{"compound": "CdZn2Te3", "space_group": "I-4m2", "method": "DFT (PBE)", "calculated smallest direct gap [eV]": 1.056}
{"compound": "delafossite copper indium oxide", "space_group": "R-3m", "system": "indium-site cadmium, sublattice concentration 1/7", "method": "DFT (PBEsol)", "lattice parameter along the a axis [angstrom]": 3.314, "unit-cell edge length c [angstrom]": 17.37, "mean dopant–neighbour distance over the 6 closest atoms [angstrom]": 2.300, "per-atom volume change ΔV/V_0 [%]": 0.632}
{"compound": "Ni", "space_group": "Im-3m", "method": "DFT (PBE)", "largest on-site spin moment [μB]": 0.549, "experimental value": "Ni (Fm-3m): ordered moment = 0.62 μB (for Ni, neutron scattering)"}
{"compound": "ordered In0.5Ga0.5Se", "space_group": "P4/mmm", "system": "selenium-site phosphorus (next to 4 Ga and 2 In), sublattice concentration 1/16", "method": "DFT-LDA", "density of states within about 0.4 eV of the Fermi energy [states/eV per atom]": 0.389}
{"compound": "Cd2Zn2SSe3", "space_group": "Pm", "system": "neutral S interstitial, 32-atom cell, from the pure elements", "method": "PET-OMat-S (machine-learned potential)", "formation energy [eV]": 1.2}
{"compound": "AgAlO2", "space_group": "Pna21", "system": "(010) surface, 6.9 Å film", "method": "LAK", "calculated energy band gap [eV]": 1.4, "experimental value": "bulk AgAlO2 (orthorhombic β, Pna21): band gap = 2.95 eV"}
{"compound": "CrFeB8", "space_group": "P2/m", "system": "(110) surface, 5.0 Å film", "method": "MACE-MPA-0 (machine-learned potential)", "E_surf [J m⁻²]": 2.0}
{"compound": "Al3In2N6Sc", "space_group": "P31m", "system": "neutral vacancy on the aluminum sublattice, 36-atom supercell", "method": "DFT (PBEsol)", "M_tot per cell [μB]": 3}